DFT-r2SCAN gives Cu9Ti2O6(B2O5)2(BO3)2 (P-1) a formation enthalpy of -1.83 eV/atom. r²SCAN+U gives YBi2FeO6 (R3) a formation enthalpy of -2.04 eV/atom. DFT-r2SCAN gives Cu3NiSe4 (P-43m) a formation enthalpy of -0.18 eV/atom. DFT-r2SCAN predicts that ScPd2Sb (I4/mmm) has a formation enthalpy of -0.86 eV/atom. DFT-r2SCAN gives CdHfSiO5 (C2/c) a formation enthalpy of -2.88 eV/atom. DFT-r2SCAN gives HfMn2 (R-3m) a formation enthalpy of -0.15 eV/atom. In experiments on HfMn2 (P63/mmc), the formation enthalpy is -61 kJ/mol (give or take 0.021, by direct synthesis calorimetry). DFT-r2SCAN gives CsNaH2 (P4/nmm) a formation enthalpy of -0.27 eV/atom. DFT-r2SCAN predicts that Ta5VSb2 (P-4m2) has a formation enthalpy of -0.16 eV/atom. r²SCAN+rVV10 gives Tl5Cd2Cl12 (C2/m) a formation enthalpy of -1.16 eV/atom. DFT-r2SCAN predicts that Ti6RhC4 (Cmcm) has a formation enthalpy of -0.90 eV/atom. DFT-r2SCAN gives Sc6CoBi2 (P-62m) a formation enthalpy of -0.50 eV/atom. r²SCAN+U gives KV4O10 (Cmcm) a formation enthalpy of -2.38 eV/atom. r²SCAN+rVV10 gives CsK2Cu2Cl7 (I4/mmm) a formation enthalpy of -1.57 eV/atom. DFT-r2SCAN predicts that FePd4In (C2/m) has a formation enthalpy of -0.30 eV/atom. DFT-r2SCAN gives KIrPtGe2 (I-4m2) a formation enthalpy of -0.46 eV/atom. r²SCAN+rVV10 gives Cs2LiLaI6 (P-3m1) a formation enthalpy of -1.70 eV/atom. r²SCAN+rVV10 predicts that K3Y2PaS6 (C2/m) has a formation enthalpy of -2.03 eV/atom. r²SCAN+rVV10 gives CsTiSbO4 (P21/m) a formation enthalpy of -2.37 eV/atom. DFT-r2SCAN predicts that Mn4Ni5Zn (P4/mmm) has a formation enthalpy of -0.28 eV/atom. DFT-r2SCAN gives UH2Te (Pmmn) a formation enthalpy of -0.69 eV/atom. DFT-r2SCAN predicts that Mg6Pd (Cmcm) has a formation enthalpy of -0.24 eV/atom. In experiments on Mg6Pd (Mg6Pd intermetallic, F-43m), the formation enthalpy is -197.4 kJ/mol (direct drop calorimetry). DFT-r2SCAN predicts that Rb4PuO5 (I4/m) has a formation enthalpy of -2.13 eV/atom. DFT-r2SCAN predicts that ScMgPd2Al4 (Amm2) has a formation enthalpy of -0.67 eV/atom. DFT-r2SCAN predicts that CsSb2O4(PO4) (C2/m) has a formation enthalpy of -1.93 eV/atom. r²SCAN+U gives Fe(H2PO4)3 (R-3c) a formation enthalpy of -1.81 eV/atom. Experimentally, Fe(H2PO4)3 (phase not stated) has a formation enthalpy of -3875.2 kJ/mol (298 K). DFT-r2SCAN gives Ca2AuAl3 (P63/mmc) a formation enthalpy of -0.55 eV/atom. DFT-r2SCAN gives TaGe (Immm) a formation enthalpy of -0.25 eV/atom. r²SCAN+rVV10 predicts that HgGe4Br8 (C2/m) has a formation enthalpy of -0.47 eV/atom. DFT-r2SCAN predicts that Ti3MoAs4 (P-3m1) has a formation enthalpy of -0.81 eV/atom. DFT-r2SCAN gives YRhGaAl4 (P4/mmm) a formation enthalpy of -0.68 eV/atom. DFT-r2SCAN gives ScSbO4 (I41md) a formation enthalpy of -2.53 eV/atom. r²SCAN+rVV10 predicts that Cs2LiAcCl6 (Fm-3m) has a formation enthalpy of -2.52 eV/atom.